Calculated properties

O6 Pt1 Sr2 Ti1 in I4/m was studied in r²SCAN (remark: doubtful), where its electron effective mass m* equals 0.38 m_e.
CaF2-type FeSi2 (applied [110]–[001] shear of +1.5%) was studied in PET-OMat-S (machine-learned potential), where its strain-induced change in total energy equals 0.587 meV per atom and its shear stress equals 0.930 GPa.
Pt1 Se4 W1 in R-3m was studied in revTPSS, where its DOS near EF (about ±0.2 eV) equals 0.231 states/eV per atom.
Ba2 La1 O6 Ta1 in R-3 (biaxial ε∥ = -0.5%, (11-20) plane) was studied in HSE06, where its atomic volume equals 16.0 Å3/atom.
Fe1 La1 Si2 in Cmcm was studied in HLE17, where its computed energy band gap equals 0.00 eV.
S2 Se3 Sn3 Te1 in Cm was studied in rev-vdW-DF2, where its computed energy band gap equals 0.30 eV.
Within optB88-vdW, La2 Pd2 Tl1 in P4/mbm (remark: doubtful) is found to have a DOS near EF (about ±0.2 eV) of 0.568 states/eV per atom.
Within r²SCAN, TiNb2TaC4 in P2/m (+2.4% shear strain between [100] and [010]) is found to have a DOS near EF (about ±0.2 eV) of 0.325 states/eV per atom, a strain-induced change in total energy of 4.127 meV per atom and a shear stress of 5.135 GPa.
Within HSE06, Cs2 Pb1 Te2 in Ibam ((001) in-plane biaxial strain of +2.4%, no out-of-plane cell relaxation) is found to have a computed Eg (direct) of 2.095 eV, a strain-induced change in total energy of 5.702 meV per atom and an avg. in-plane stress (+ = tension) of 0.626 GPa.
Ca1 O6 Pb2 Ru1 in R-3 (+3% strain applied along the [1-100] axis) was studied in r²SCAN, where its atomic volume equals 13.9 Å3/atom.
Within r²SCAN, Te4 W3 in P6_3/m is found to have a formation energy from the elements of 0.27 eV/atom.
C5H5FBrN in P2_1/m was studied in PET-MAD-S 1.6+D3(BJ) (machine-learned potential), where its atomic volume equals 12.2 Å3/atom.
Measurements on Y2O3 (Ia-3) find a shear modulus of 65.9 GPa (ceramic, dynamic elastic sphere resonance). Measurements on Y2O3 (cubic, Ia-3) find a Young's modulus of 173 GPa. A-type Y2O3 in P-3m1 was studied in PET-OMat-S (machine-learned potential), where its Hill shear modulus equals 40.56 GPa, its VRH-averaged elastic modulus E equals 111.0 GPa, its elastic stiffness constant C11 equals 242.5 GPa, its elastic stiffness constant C12 equals 139.2 GPa, its elastic stiffness constant C13 equals 97.99 GPa and its elastic stiffness constant C33 equals 163.4 GPa.
Within PET-OMat-S (machine-learned potential), Ge1 La1 Pt1 Si1 in Cmcm is found to have a lowest q = 0 optical phonon frequency ν_opt (minus sign if imaginary) of 53.03 cm-1.
Within N12, C4H8N3O4As in P1 (P = 2 GPa) (remark: doubtful) is found to have an electron effective mass m* of 2.55 m_e.
Cd6 S1 Se1 Te4 in Cm was studied in LDA, where its atomic volume equals 31.1 Å3/atom.
Sc3Au2Zn4 in C2/m was studied in HSE06, where its atomic volume equals 17.9 Å3/atom.
Within r²SCAN, CdHgSe2 in P4/mmm is found to have a cell parameter a of 4.042 Å, a length of lattice vector c of 5.711 Å, a crystal density of 8.380 g/cm^3 and an average nearest-neighbor distance ⟨dNN⟩ of 2.855 Å.
HfZrMn4 in F-43m (spins parallel) was studied in r²SCAN (remark: doubtful), where its atomic volume equals 14.5 Å3/atom.
In the lab, unstrained Mn1 Na1 O2 (C2/m) shows an ordered moment of 2.92 μB (for Mn, neutron powder diffraction). Within GGA-PBEsol, Mn1 Na1 O2 in P2/c (+1.5% [001] uniaxial strain, lateral dimensions fixed) is found to have a highest spin moment of any atom of 3.442 Bohr magnetons, a strain-induced change in total energy of 0.796 meV per atom and a σ (uniaxial, tension positive) of 1.958 GPa.
C18H4F4N4S4 in P-1 (P = 3 GPa) was studied in LDA (remark: doubtful), where its electron effective mass m* equals 1.58 m_e.
S1 Sb2 Te2 in P2/m (-1% strain applied along the [010] axis) was studied in HLE17, where its optical transition energy (median) equals 2.065 eV.
Ge1 Ni1 Si1 Zr2 in C2/m (biaxial ε∥ = +2.4%, (001) plane) was studied in HISS, where its computed energy band gap equals 0.00 eV.
Within PET-OMat-S (machine-learned potential), Au2 Co1 In1 Pd1 in P3m1 is found to have a bulk modulus K of 106 GPa.